Calculated properties

B1 silver chloride | PBE | mh* (harmonic average over directions): 0.733 m₀
Sn3SiO8 (P2), +3% uniaxial strain along [100] | PBEsol (remark: doubtful) | mh* (harmonic average over directions): 2.172 m₀
Sc3GaN4 (No. 123), same cell size and shape as Sc3InN4 | HSE06 | calculated band gap Eg: 1.4 eV
Mo3O5Se4 (No. 38) | r2SCAN | D(E) averaged from about 0.4 eV below to about 0.4 eV above EF: 0.310 states/eV per atom
rock-salt rubidium fluoride (No. 225) | r2SCAN | low-frequency dielectric constant: 6 [observed: static permittivity 6.5 (NaCl structure, 300 K, 500 Hz to 20 MHz)]
cubic barium fluoride (No. 225) | GW (G₀W₀@PBE) | calculated Eg^dir: 9.556 eV [observed: smallest direct gap 11.0 eV (fluorite, single crystal, Γ15-Γ1 interband transition, above exciton peak, reflection spectra)]
lanthanum hexaboride (No. 221), +4.5% [110]/[001] shear strain | PET-OMat-S (machine-learned potential) (remark: without LO-TO splitting) | highest-frequency Γ mode without LO–TO splitting: 1259 1/cm [observed: unstrained LaB6 (Pm-3m): highest zone-centre phonon 1256 cm⁻¹ (single crystal, A1g mode, highest of the Raman-active modes, Raman scattering)]
CoAgCu2 (P4/mmm) | LDA | net magnetization: 0.4 μB per atom
LaTa3O9 (C2/m), +1.6% uniaxial strain along [001] | HSE06@PBE | calculated band gap Eg: 4.2 eV [observed: unstrained LaTa3O9 (perovskite): band gap 3.87 eV]
niobium monohydride (No. 139), +1.5% biaxial (001) strain at constant perpendicular cell length | r2SCAN | minimum optical phonon frequency ω_min at the Γ point (imaginary modes negative): -418.5 1/cm
rhombohedral AgBiSe2 (R-3m) | revPBE+D3(BJ) | heat of formation: -0.3 eV atom⁻¹ [observed: AgBiSe2 (P-3m1): formation enthalpy -94.1 kJ/mol, or -0.244 eV/atom (298 K, EMF)]
Mg2Cd4S3Te3 (P3m1) | PET-OMat-S (machine-learned potential) | second-order elastic constant C44: 11.82 GPa | Poisson's ratio (Voigt–Reuss–Hill average): 0.345 | longitudinal wave velocity of the polycrystalline aggregate: 3.667 km s⁻¹ | vt (polycrystal): 1.782 km s⁻¹ | Debye temperature from elastic wave velocities: 191.8 K
ZrFe6Ge6 (No. 191), biaxially strained by +2.4% in the (11-20) plane | SCAN | net magnetization: 1.1 μB per atom
low cristobalite (silica), +3.6% biaxial (001) strain at constant perpendicular cell length | PBEsol (remark: without LO-TO splitting) | highest-frequency Γ mode without LO–TO splitting: 1195 1/cm [observed: unstrained SiO2 (P41212): highest zone-centre phonon 1196 cm⁻¹ (powder, infrared spectroscopy)]
Gd2Pd7Si3 (P6/mmm) | PBE+U | heat of formation: -0.7 eV atom⁻¹
MnPtNi6 (No. 225) | PBEsol | net magnetization: 0.9 μB per atom
Nb2AsP3 (No. 8) | PBE (remark: doubtful) | arithmetic mean of the Voigt and Reuss shear moduli: 99.76 GPa | aggregate Young's modulus Y (VRH): 243.4 GPa | Poisson's ratio (Voigt–Reuss–Hill average): 0.220 | longitudinal wave velocity of the polycrystalline aggregate: 6.888 km s⁻¹ | vt (polycrystal): 4.127 km s⁻¹ | Debye temperature from elastic wave velocities: 531.7 K
boron subphosphide (No. 166) | r2SCAN | volume: 9 Å^3/atom
fluorite-type cobalt disilicide | PBE | heat of formation: -0.5 eV atom⁻¹ [observed: formation enthalpy -0.3555 eV/atom]
Nb2W3C2N3 (P-6m2), +2% biaxial strain in the (0001) plane | r2SCAN (remark: doubtful) | ΔE vs. the undeformed cell: 20.44 meV per atom
ZrTiS4 (No. 115) | PBEsol | ρ: 3.936 g/cm³ | mean NN distance: 2.472 angstrom | cell length a: 4.270 angstrom | unit cell dimension c: 6.184 angstrom | S-site bond length averaged over the 2 nearest neighbours: 2.472 angstrom
GeZr2O6 (Immm) | LDA | volume: 10 Å^3/atom
Cs4V2S5 (No. 8) | PBEsol | volume: 40 Å^3/atom
Co2PdNi2 (No. 166), 5 GPa | PBE | D(E) averaged from about 0.2 eV below to about 0.2 eV above EF: 1.195 states/eV per atom | electron spin polarization in an energy window around EF: -72.51 % | maximum spin magnetic moment on a single atom: 1.747 μ_B
Zn2HfGeO6 (R3) | SevenNet-0 (machine-learned potential) | second-order elastic constant C44: 78.57 GPa
Al2TeSe (No. 160) | PBE+D3(BJ) (remark: doubtful) | low-frequency dielectric constant: 9
LuScTa2O8 (No. 5) | MACE-MPA-0 (machine-learned potential) | arithmetic mean of the Voigt and Reuss shear moduli: 63.37 GPa | aggregate Young's modulus Y (VRH): 168.1 GPa
In2GaAlAs4 (No. 8) | HSEsol | calculated Eg^dir: 0.713 eV
Na2La2Ti3O10 (No. 139), biaxially strained by +1.5% in the (001) plane | PBEsol | effective mass of electrons: 0.61 m₀
GaSc3O6 (No. 148), 12 GPa | PBEsol | calculated Eg^dir: 4.457 eV
HfZrN2 (No. 187) | PBEsol | volume: 12 Å^3/atom
NiAs-type CrSb (P63/mmc) | optB88-vdW | D(E) averaged from about 0.2 eV below to about 0.2 eV above EF: 0.584 states/eV per atom | mean Fermi velocity ⟨vF⟩: 4.503 10⁵ m/s | electron spin polarization in an energy window around EF: 26.78 % | maximum spin magnetic moment on a single atom: 2.832 μ_B [observed: ordered moment 2.8 μB (NiAs type, for Cr, neutron diffraction)]